DFT results

* SiGe (I-4m2): DFT-PBE electronic density of states near the Fermi level (within about 0.2 eV) 0.360 states/eV per atom
* lithium iron phosphide (LiFeP) (P4/nmm), -1.5% [001] uniaxial strain: PET-MAD-S 1.6 (machine-learned potential) strain energy 0.978 meV per atom, tension-positive uniaxial stress -1.605 GPa
* In2Ga2P3As (R3m), +3% strain along the [0001] axis, no transverse cell relaxation: DFT (LDA) strain energy 9.212 meV per atom, tension-positive uniaxial stress 4.134 GPa
* Si3C2Ge (I-4m2): PET-MAD-S 1.6 (machine-learned potential) lowest optical phonon frequency at Γ (imaginary shown as negative) 198.1 cm^-1
* Fe2IrNi intermetallic (P2/m): DFT-PBEsol (remark: not the ground state) electronic density of states near the Fermi level (within about 0.2 eV) 1.237 states/eV per atom, mean Fermi velocity ⟨vF⟩ 2.618 10⁵ m/s, near-EF spin polarization -0.14 %, highest spin moment of any atom 2.561 Bohr magnetons
* ZnHgSeTe (Pmm2): RPBE+D3 calculated VBM–CBM gap 0.0 eV
* sodium bismuth zirconium oxide (NaBiZr2O6) (P4mm): DFT-r2SCAN conduction-band effective mass 1.00 m_e
* SrBiO2I (Cmcm): DFT-PBEsol conduction-band effective mass 0.54 m_e
* HfSi5C4Ge2 (Pmm2), biaxial ε∥ = -0.8%, (100) plane: DFT-PBE average volume per atom 14 A^3/atom
* Co (cobalt) (Fm-3m), +1.5% [111] uniaxial strain: PW91 electronic density of states near the Fermi level (within about 0.2 eV) 1.192 states/eV per atom, mean Fermi velocity ⟨vF⟩ 3.669 10⁵ m/s, near-EF spin polarization -74.38 %, highest spin moment of any atom 1.720 Bohr magnetons; vs measured: Co (cubic close-packed (fcc), nanocrystalline, Fm-3m): ordered moment 1.8 μB (film, 21.6 nm, for Co, 300 K, SQUID magnetometry)
* magnesium zinc selenide (Mg5ZnSe6) (R3): DFT-PBE orientationally averaged effective hole mass (harmonic average) 0.498 m_e, modulus of rigidity (Hill average) 16.94 GPa, polycrystalline Young's modulus (Hill) 45.32 GPa, elastic constant C11 70.88 GPa, elastic constant C12 37.84 GPa
* TlGaPAs (Pmm2): DFT (LDA) lowest optical phonon frequency at Γ (imaginary shown as negative) 50.10 cm^-1
* Cu3Au-type PaIr3, biaxial ε∥ = +1.2%, (001) plane: PET-MAD-S 1.6 (machine-learned potential) lowest optical phonon frequency at Γ (imaginary shown as negative) 106.2 cm^-1
* RuNi (R-3m), -1% biaxial strain in the (0001) plane: DFT-PBE strain perpendicular to the (0001) plane 0.604 %
* Mo4S6SeTe (Pm), under 4 GPa pressure: GLLB-SC calculated VBM–CBM gap 0.5 eV
* GaB2N2As (P3m1), under 2.5 GPa pressure: DFT (LDA) electronic density of states near the Fermi level (within about 0.2 eV) 0.038 states/eV per atom
* Sn2OF2 (C2/m), biaxial ε∥ = +1.6%, (100) plane: rev-vdW-DF2 average volume per atom 19 A^3/atom; vs measured: unstrained Sn2OF2 (C2/m): volume 18.87 Å³/atom (diffraction)
* AlB3N3P (Imm2), under 4.5 GPa pressure: DFT-r2SCAN calculated VBM–CBM gap 1.3 eV
* zinc-blende GaBi (F-43m): PET-MAD-S 1.6 (machine-learned potential) average volume per atom 32 A^3/atom
* L12 Ni3Fe: DFT-PBEsol (remark: doubtful) mean Fermi velocity ⟨vF⟩ 3.356 10⁵ m/s
* Si2N2O (disilicon dinitride oxide) (Cmc21), +2% strain along the [100] axis, no transverse cell relaxation: PET-OMat-S (machine-learned potential) strain energy 4.656 meV per atom, tension-positive uniaxial stress 6.165 GPa
* MgCdZn2S4 (Pm): PET-MAD-S 1.6 (machine-learned potential) average volume per atom 22 A^3/atom
* molybdenum tantalum carbide (MoTaC2) (P-3m1): MACE-MPA-0 (machine-learned potential) elastic constant C44 174.8 GPa, Poisson's ratio (Voigt–Reuss–Hill average) 0.310, longitudinal sound speed in the polycrystalline material 7.530 km/s, transverse elastic wave velocity in the polycrystal 3.948 km/s, elastic Debye temperature θD 590.2 K
* In3Al2P2Sb3 (Imm2): PET-OMAD-S (machine-learned potential) elastic Debye temperature θD 237.0 K
* K2TaNbO6 (Fm-3m): DFT-PBE (remark: doubtful: it includes the strain energy of another functional's geometry) formation energy from the elements -2.6 eV atom⁻¹
* fcc iron (Fm-3m): DFT-r2SCAN electronic density of states near the Fermi level (within about 0.2 eV) 0.813 states/eV per atom, mean Fermi velocity ⟨vF⟩ 4.354 10⁵ m/s, near-EF spin polarization -68.31 %, highest spin moment of any atom 2.864 Bohr magnetons; vs measured: ordered moment 0.7 μB (γ (fcc), for Fe, approximate, metastable γ-Fe at low temperature)
* tungsten molybdenum selenide (WMoSe4) (C2/m), -1.5% [010] uniaxial strain: CHGNet 0.3.0+D3(BJ) (machine-learned potential) strain energy 1.617 meV per atom, tension-positive uniaxial stress -1.762 GPa
* gallium aluminum antimonide (GaAlSb2) (P3m1): PET-OMat-S+D3(BJ) (machine-learned potential) average volume per atom 29 A^3/atom
* HfZrSiGeTe8, sheet, -1% uniaxial strain along a shortest lattice vector: optB88-vdW calculated VBM–CBM gap 0.8 eV
* vanadium indium carbide (V2InC) (P63/mmc): DFT-PBE average volume per atom 13 A^3/atom
* Cu2O (Pn-3m), +4.5% uniaxial strain along [110], other dimensions held: DFT-PBE strain energy 9.660 meV per atom, tension-positive uniaxial stress 4.912 GPa
* vanadium lead oxide (VPbO4) (Cmmm): PET-OMat-S (machine-learned potential) (remark: not the ground state) modulus of rigidity (Hill average) 72.57 GPa, polycrystalline Young's modulus (Hill) 190.1 GPa, Poisson's ratio (Voigt–Reuss–Hill average) 0.310, longitudinal sound speed in the polycrystalline material 6.048 km/s, transverse elastic wave velocity in the polycrystal 3.174 km/s, elastic Debye temperature θD 456.9 K